DFT results

r2SCAN gives WRe₂Al [Fm3̄m, cubic] a volume of 14.7 Å³ per atom.
r2SCAN predicts that Hf₂OsRh [Fm3̄m, cubic] has a volume of 17.1 Å³ per atom.
r²SCAN+U predicts that Sr3CaMn2O8 [P4mm] has a volume of 12.5 Å³ per atom.
r2SCAN predicts that LiGeTe₂ [P1̄, triclinic] has a volume of 29.3 Å³ per atom.
r2SCAN gives NiPd₃O₈ [C2/m, monoclinic] a volume of 10.0 Å³ per atom.
r²SCAN+rVV10 predicts that orthorhombic PdS₂ has a volume of 19.1 Å³ per atom. Measurements on it find a volume of 18.99 Å³/atom (diffraction).
HSE06 gives K₂UO₄ [I4/mmm, tetragonal] a volume of 17.8 Å³ per atom. In the lab, it shows a volume of 17.62 Å³/atom (diffraction).
r²SCAN+D4 predicts that BiAsO3 [Pc] has a volume of 15.5 Å³ per atom.
r2SCAN gives MgAl3Si6 [Pmma] a volume of 19.1 Å³ per atom.
r2SCAN gives Cu₃Sn₄ [R3̄m, rhombohedral] a volume of 20.1 Å³ per atom.
HSE06 gives Mg9Be6O4N7F [P1] a volume of 8.5 Å³ per atom.
r²SCAN+rVV10 gives W₅Mo [Cmmm, orthorhombic] a volume of 15.8 Å³ per atom.
PBEsol gives Li₄C₄Bi [R3̄m, rhombohedral] a volume of 14.9 Å³ per atom.
r²SCAN0 predicts that Na₆Ho₈O₁₂(O₂)₃ [P2₁/c, monoclinic] has a volume of 13.3 Å³ per atom.
r2SCAN predicts that Li₅Sr₂Mg₂O₂F₉ [Cmcm, orthorhombic] has a volume of 10.8 Å³ per atom.
HSE06 predicts that Cu₃Hg₂Ga₃Si₄Te₁₆ [P4̄, tetragonal] has a volume of 31.1 Å³ per atom.
r²SCAN+rVV10 gives zinc-blende MgTe a volume of 33.4 Å³ per atom. In the lab, MgTe (P63mc) shows a volume of 33.00 Å³/atom (diffraction).
r2SCAN gives FeCo₃Ga₄ [P4/mmm, tetragonal] a volume of 11.9 Å³ per atom.
HSE06 predicts that ZnAl2As2S [Cmc21] has a volume of 21.9 Å³ per atom.
r2SCAN predicts that TbPdSn [Pnma, orthorhombic] has a volume of 22.1 Å³ per atom.
r2SCAN predicts that LiBa2UO4N [Cmme] has a volume of 16.4 Å³ per atom.
r²SCAN+rVV10 predicts that ordered In₀.₂Al₀.₈As [P2₁, monoclinic] has a volume of 23.6 Å³ per atom.
HSE06 gives NiAs-type MgS [P63/mmc] a volume of 17.6 Å³ per atom. In the lab, MgS (Fm-3m) shows a volume of 17.61 Å³/atom (diffraction).
r2SCAN gives Tm₅Pb₃Ge [C2/m, monoclinic] a volume of 26.9 Å³ per atom.
r²SCAN+U predicts that MgNi(BO₃)₂ [R3̄, rhombohedral] has a volume of 8.5 Å³ per atom.
r2SCAN gives ZnAl₃SiN₅ [P1, triclinic] a volume of 10.3 Å³ per atom.
HSE06 gives LuVNi₂SnGe [P4̄m2, tetragonal] a volume of 17.6 Å³ per atom.
r²SCAN+rVV10 predicts that NaIn₂Se₂ [R3̄m, rhombohedral] has a volume of 25.0 Å³ per atom.
HSE06 predicts that AuGaTe₂ [I4̄2d, tetragonal] has a volume of 30.1 Å³ per atom.
PBEsol gives KCaHS [R3m, rhombohedral] a volume of 23.3 Å³ per atom.
r2SCAN gives Zr₂CoNiGeSb [I2₁2₁2₁, orthorhombic] a volume of 17.7 Å³ per atom.
r2SCAN gives NaN₃ [I4/mcm, tetragonal] a volume of 12.4 Å³ per atom.